Calculated properties

According to r2SCAN meta-GGA, Ca6SiO8 in Fm-3m has a density of 3.25 g/cm³, an energy above competing phases of 158 meV/atom and a cohesive energy of 5.77 eV/atom.
At the r2SCAN meta-GGA level, Ag2CaTe2 in P-3m1 shows a volume of 27.6 Å³/atom.
At the r2SCAN meta-GGA level, Al5Pt in I4/mcm shows a bulk modulus of 112 GPa.
According to r2SCAN+rVV10, Y4AuTe3 in Pm-3m has a largest atomic moment of 0.13 μB, a magnetisation of 0.06 T and a size of the spin polarisation at Fermi level of 40 %.
According to GGA-PBEsol, AcPd2Ge2 in I4/mmm has a formation energy of -0.85 eV/atom.
At the the bands' velocities (r2SCAN, with PBEsol's spin-orbit correction) level, Zr2HfN in C222_1 (spin-orbit: if heavy) shows a plasma energy in r2SCAN, with any correction for spin-orbit coupling of 2.10 eV.
At the Boltzmann equation in r2SCAN level, BiNiO5As in P-1 (remark: without scattering by spins) shows a ratio of the best direction's lattice thermal conductivity to the worst's at 300 K by the Boltzmann equation in r2SCAN of 1.39, a lattice thermal conductivity in its worst direction at 300 K by the Boltzmann equation in r2SCAN of 4.04 W/(m K) and a mean lattice thermal conductivity in r2SCAN at 300 K of 4.88 W/(m K).
At the r2SCAN+rVV10 level, calcium pyrovanadate (Ca2V2O7) in P-1 shows a formation energy of -3.05 eV/atom. In experiments on it, the formation enthalpy is -3083 kJ/mol (298 K, Kubaschewski's thermochemical tables).
At the Boltzmann equation in r2SCAN+rVV10 level, InAsTe3 in P2_1/m shows a share of the lattice thermal conductivity that is tunnelling between modes at 300 K by the Boltzmann equation in r2SCAN of 17.62 % and a mean width of the phonons, as a share of their frequency, at 300 K by the Boltzmann equation in r2SCAN of 4.99 %.
At the r2SCAN meta-GGA level, the (310) surface of antiperovskite Er3TlC in Pm-3m shows a surface energy of 1.60 J/m2.
At the DD-r2SCANH with spin-orbit coupling level, t-hafnium dioxide shows a computed band gap of 7.15 eV. In experiments on HfO2 (phase not stated), the band gap is 5.65 eV (indirect).
At the r2SCAN+rVV10 level, TiS in P63/mmc shows a formation energy of -1.63 eV/atom. When TiS (P63/mmc) is measured, the formation enthalpy is -65 kcal/mol (298 K).